Calculated properties

cubic Sn<sub>4</sub>C<sub>3</sub>Ge (No. 215) by LDA -> arithmetic mean of the Voigt and Reuss shear moduli 71.62 GPa, modulus of elasticity (Hill average) 176.5 GPa, single-crystal elastic constant C11 178.5 GPa, single-crystal elastic constant C12 75.44 GPa, single-crystal elastic constant C44 89.29 GPa
Hf<sub>3</sub>TiS<sub>8</sub>, two-dimensional crystal, under an in-plane biaxial strain of +2% by HSE06+D3(BJ) -> calculated band gap E<sub>g</sub> 1.64 eV
trigonal GaAlNAs (No. 156) by RPBE -> electronic DOS in a window of about ±0.2 eV centered on the Fermi energy 0.100 states/eV per atom
orthorhombic In<sub>2</sub>AlAsSb<sub>2</sub> (No. 44) by PBEsol -> formation energy per atom -0.13 eV atom⁻¹
fluorite-type CoSi<sub>2</sub>, +2% (001) biaxial strain by LDA -> frequency of the lowest Γ-point optical mode (negative values denote imaginary frequencies) 318.2 cm⁻¹
In2Ga2Se3Te (Fmm2) by r²SCAN+D3(BJ) (remark: doubtful: it includes the strain energy of another functional's geometry) -> formation energy per atom -0.51 eV atom⁻¹
tetragonal SbGa<sub>4</sub>As<sub>5</sub> (No. 82) by revTPSS -> formation energy per atom -0.09 eV atom⁻¹
rhombohedral Cs<sub>4</sub>ZrGeCl<sub>12</sub> (No. 166) by PBEsol -> calculated direct band gap 2.564 eV
cubic Cd2MnWO6 (Fm-3m) by PBE+U -> atomic volume 12.8 Å^3/atom
Sn2HfS5Se (P3m1) by rev-vdW-DF2 -> theoretical density 5.199 g/cm³, mean NN distance 2.595 angstrom, length of lattice vector a 3.689 angstrom, c 17.76 angstrom, average Hf-site bond length (6 nearest neighbors) 2.559 angstrom
tetragonal SrTiO<sub>3</sub> (No. 140), cell parameters taken from SrSnO<sub>3</sub> by optB88-vdW -> calculated band gap E<sub>g</sub> 1.69 eV; vs experiment: unstrained SrTiO3 (perovskite, I4/mcm): band gap = 3.22 eV (single crystal, 8 K, photoluminescence)
cubic perovskite YAlO<sub>3</sub>, at p = 10 GPa by PBEsol -> length of lattice vector a 3.620 angstrom, theoretical density 5.737 g/cm³, mean NN distance 1.960 angstrom, d<sub>min</sub>(O–first shell) 1.810 angstrom, longest O bond length in the first coordination shell 1.810 angstrom, volumetric change -4.157 %; vs experiment: YAlO3 (perovskite, Pnma) at ambient pressure: density = 5.35 g/cm³ (from unit-cell volume)
monoclinic Sc<sub>4</sub>In<sub>2</sub>GaAlN<sub>8</sub> (No. 8), +4.5% strain along the [010] axis, no transverse cell relaxation by MACE-MPA-0+D3(BJ) (machine-learned potential) -> strain-induced change in total energy 25.27 meV atom⁻¹, longitudinal stress in uniaxial tension (+) or compression (−) 15.47 GPa
trigonal InGa<sub>3</sub>Se<sub>3</sub>S (No. 156) by r²SCAN+rVV10 -> single-crystal elastic constant C13 11.02 GPa, single-crystal elastic constant C33 33.34 GPa, single-crystal elastic constant C44 9.32 GPa
rocksalt HfC, -1% [001] uniaxial strain by PBE -> electronic DOS in a window of about ±0.2 eV centered on the Fermi energy 0.141 states/eV per atom, strain-induced change in total energy 2.087 meV atom⁻¹, longitudinal stress in uniaxial tension (+) or compression (−) -4.986 GPa
monoclinic Y<sub>2</sub>ScInN<sub>4</sub> (No. 8), +1% (001) biaxial strain by r²SCAN -> strain-induced change in total energy 2.816 meV atom⁻¹, avg. in-plane stress (+ = tension) 3.246 GPa
orthorhombic AgCuO (No. 67), +1% [001] uniaxial strain by PBEsol -> length of lattice vector a 5.922 angstrom, theoretical density 7.066 g/cm³, mean NN distance 1.907 angstrom, d<sub>min</sub>(Cu–first shell) 1.809 angstrom, longest Cu bond length in the first coordination shell 1.809 angstrom, mean ε<sub>trans</sub> -0.356 %
tetragonal InGa<sub>2</sub>P<sub>2</sub>As (No. 119) by WC -> electron effective mass 0.04 m_e
monoclinic NaHSn<sub>2</sub>O<sub>5</sub> (No. 8) by SevenNet-0 (machine-learned potential) (remark: without LO-TO splitting) -> maximum zone-center phonon frequency (no LO-TO splitting) 3619 cm⁻¹
tetragonal In<sub>2</sub>AlSb<sub>3</sub> (No. 119) by PBEsol -> theoretical density 5.255 g/cm³, mean NN distance 2.751 angstrom, length of lattice vector a 4.530 angstrom, c 19.15 angstrom, average Sb-site bond length (4 nearest neighbors) 2.772 angstrom
trigonal MnVAsSb (No. 156) by PET-OMat-S (machine-learned potential) -> incompressibility 67 GPa
monoclinic GaAl<sub>4</sub>As<sub>5</sub> (No. 8), -3% [001] uniaxial strain by r²SCAN -> longest As bond length in the first coordination shell 2.455 angstrom, mean ε<sub>trans</sub> 0.615 %
InAlS3 (R3c), -2% biaxial strain in the (0001) plane by PBEsol -> electron effective mass 0.15 m_e
tetragonal MoGaAs (No. 107), +1.6% (110) biaxial strain by LDA -> atomic volume 15.0 Å^3/atom